Q: What does revPBE+D3 give for AlBP2 (P-4m2)?
A: The incompressibility is 113 GPa.

Task: estimate the MACE-MPA-0 (machine-learned potential) result for VRuCoNiSi8 (Cm).
Answer: incompressibility 150 GPa

Task: estimate the PBEsol result for Al4CuTi (I4/mmm).
Answer: incompressibility 83 GPa

Task: estimate the r2SCAN result for Sn2TeSe (P4/mmm).
Answer: incompressibility 49 GPa

Task: estimate the PBEsol result for Zn4Mg2S3Te3 (Cm).
Answer: incompressibility 53 GPa

When HfTiO4 (columbite-type (alpha-PbO2), disordered cations, Pbcn) is measured, the bulk modulus is 147 GPa (ceramic, 300 K, high-pressure x-ray diffraction).
Task: estimate the MACE-MPA-0+D3(BJ) (machine-learned potential) result for HfTiO4 (Pmc21).
Answer: incompressibility 89 GPa

Q: What does PET-OMAD-S+D3(BJ) (machine-learned potential) give for AlGaInSb3 (P3m1)?
A: The incompressibility is 52 GPa.

Task: estimate the MACE-MPA-0 (machine-learned potential) result for L12 Au3Ag.
Answer: incompressibility 118 GPa